First-principles data

Calculations on Pb2CuAs3 in Cc, No. 9 (+1.5% biaxial strain in the (010) plane) with PET-MAD-S 1.6 (machine-learned potential) (remark: without LO-TO splitting) yield a top zone-centre optical mode of 232 cm^-1. Calculations on Sc2Hf2O7 in C2/m with r2SCAN (remark: without LO-TO splitting) yield a top zone-centre optical mode of 924 cm^-1. With MACE-MPA-0+D3(BJ) (machine-learned potential), we obtain for Li2H6PtO6 in P-3, No. 147 (-2.25% biaxial strain in the (0001) plane) (remark: without LO-TO splitting) a top zone-centre optical mode of 3307 cm^-1. With r2SCAN, we obtain for Al5In2N4As3 in Cm, No. 8 (remark: without LO-TO splitting) a top zone-centre optical mode of 704 cm^-1. Calculations on Cu5ZnPt2 in I4/mmm, No. 139 with PBEsol (remark: without LO-TO splitting) yield a top zone-centre optical mode of 252 cm^-1. Calculations on InZn2Ti3 in P4/mmm, No. 123 with HSE06 (remark: without LO-TO splitting) yield a top zone-centre optical mode of 233 cm^-1. With EAM (force field), we obtain for WPt in Pmma (remark: without LO-TO splitting) a top zone-centre optical mode of 150 cm^-1. Calculations on TiTaCN in Pmn21, No. 31 with MACE-MPA-0 (machine-learned potential) (remark: without LO-TO splitting) yield a top zone-centre optical mode of 702 cm^-1. With EAM (force field), we obtain for CoFeTa4 in I422, No. 97 (+4.5% shear strain between [110] and [001]) (remark: without LO-TO splitting) a top zone-centre optical mode of 303 cm^-1. Calculations on hafnium disilicide in P6222, No. 180 with HISS (remark: without LO-TO splitting) yield a top zone-centre optical mode of 366 cm^-1. Calculations on ScAuAg in I4mm (-1% uniaxial strain along [110]) with HSE06 (remark: without LO-TO splitting) yield a top zone-centre optical mode of 219 cm^-1. With r²SCAN+D3(BJ), we obtain for TaHf2Se4Te2 in C2/m, No. 12 (remark: without LO-TO splitting) a top zone-centre optical mode of 225 cm^-1. Calculations on VTaSc6O2 in Fm-3m, No. 225 with HSE12s (remark: doubtful: the run may have ended in a false, metastable or unconverged electronic or spin state; without LO-TO splitting) yield a top zone-centre optical mode of 368 cm^-1. With HSE06, we obtain for CuGeF6 in P-1, No. 2 (-1.5% biaxial strain in the (001) plane) (remark: without LO-TO splitting) a top zone-centre optical mode of 673 cm^-1. With r²SCAN+D4, we obtain for distrontium diphosphate in C2/m, No. 12 (remark: without LO-TO splitting) a top zone-centre optical mode of 1106 cm^-1. With r²SCAN+D3(BJ)-ATM, we obtain for GaYO3 in R32, No. 155 (remark: without LO-TO splitting) a top zone-centre optical mode of 655 cm^-1. Calculations on carborundum in Cmmm, No. 65 with r²SCAN+D3(BJ) (remark: doubtful: the k-mesh, or the interpolation on it, may be too coarse; without LO-TO splitting) yield a top zone-centre optical mode of 1442 cm^-1. In the lab, SiC (3-layer polytype, F-43m) shows a highest zone-centre phonon of 795 cm⁻¹ (Raman). Calculations on dimagnesium tricarbide in C2/m, No. 12 (+1.5% biaxial strain in the (100) plane) with PBEsol (remark: without LO-TO splitting) yield a top zone-centre optical mode of 1714 cm^-1. With PBEsol, we obtain for Cu2SiO3 in Imm2, No. 44 (remark: without LO-TO splitting) a top zone-centre optical mode of 944 cm^-1. With PBEsol, we obtain for PdLaGe2Si in I4mm, No. 107 (remark: without LO-TO splitting) a top zone-centre optical mode of 347 cm^-1. With PBEsol, we obtain for ordered In0.25Al0.75As in I-42m, No. 121 (remark: without LO-TO splitting) a top zone-centre optical mode of 366 cm^-1. With PBEsol, we obtain for BeLiP in R-3m, No. 166 (remark: without LO-TO splitting) a top zone-centre optical mode of 539 cm^-1. Calculations on NbVAu2 in P4/mmm (+1.5% biaxial strain in the (110) plane) with PBEsol (remark: without LO-TO splitting) yield a top zone-centre optical mode of 216 cm^-1. Calculations on Al2PtMo in P4/mmm, No. 123 with HSEsol+SOC (remark: without LO-TO splitting) yield a top zone-centre optical mode of 354 cm^-1.